[DFT-HSE06] RbMg3CdP3 (space group Pmm2): lattice constant a = 4.351 Å, lattice constant b = 4.369 Å, lattice constant c = 10.38 Å, density = 3.061 g/cm³, mean distance to the nearest neighbour = 2.718 Å, mean distance from Rb to its 20 nearest neighbours = 4.058 Å
[DFT-PBEsol] NaCl-type PuSe: lattice constant a = 5.769 Å; vs measured: a = 5.773 Å (diffraction)
[DFT-PBEsol] IrRhGe4 (space group Fddd), In substituting for Ge, 1 in 16: lattice constant a = 8.300 Å, lattice constant b = 8.377 Å, lattice constant c = 11.89 Å, mean distance from the doped site to its 4 nearest neighbours = 2.691 Å, change in volume per atom = 1.334 %
[r2SCAN+D3(BJ)] PtZr2HfSe8 (space group P2/m), As_Se (next to 2 Pt and 1 Zr), 1/16 substitution: lattice constant a = 6.147 Å, lattice constant b = 3.769 Å, lattice constant c = 12.39 Å, mean distance from the doped site to its 3 nearest neighbours = 2.593 Å, change in volume per atom = -0.908 %
[DFT-r2SCAN] SnGe (space group Cm), P_Ge (site 4 of 4), 1/16 substitution: lattice constant a = 16.05 Å, lattice constant b = 4.344 Å, lattice constant c = 7.459 Å, mean distance from the doped site to its 4 nearest neighbours = 2.614 Å, change in volume per atom = -0.279 %
[DFT-r2SCAN] SnAuMg4 (space group R-3m), Mn_Mg (10-fold site), 1/16 substitution: lattice constant a = 4.633 Å, lattice constant c = 22.83 Å, mean distance from the doped site to its 10 nearest neighbours = 3.038 Å, change in volume per atom = -0.837 %
[DFT-r2SCAN] SnTaTi2 (space group P42/mmc), Zr_Ti, 1/16 substitution: lattice constant a = 5.247 Å, lattice constant c = 5.312 Å, mean distance from the doped site to its 14 nearest neighbours = 3.096 Å, change in volume per atom = 0.975 %
[DFT-r2SCAN] NbMoN2 (space group P63/mmc), F substituting for N, 25% F: lattice constant a = 2.892 Å, change in volume per atom = 18.38 %
[DFT-r2SCAN] PbGeP2O8 (space group C2/c), Si substituting for Ge, 1 in 4: lattice constant a = 16.50 Å, lattice constant b = 5.032 Å, lattice constant c = 7.962 Å, mean distance from the doped site to its 6 nearest neighbours = 1.775 Å, change in volume per atom = -0.994 %
[DFT-HSE06] V2K4O7 (space group C2/m), Se_O (site 1 of 3), doped with 3.57% selenium: lattice constant a = 10.45 Å, lattice constant b = 6.294 Å, lattice constant c = 7.436 Å, mean distance from the doped site to its 2 nearest neighbours = 2.400 Å, change in volume per atom = 4.497 %
[DFT-r2SCAN] Sn6MgCa (space group P4/mmm): lattice constant a = 4.718 Å, lattice constant c = 9.367 Å
[DFT-r2SCAN] GaFe8NbTa2 (space group P3m1) (remark: doubtful): lattice constant a = 4.740 Å, lattice constant c = 7.963 Å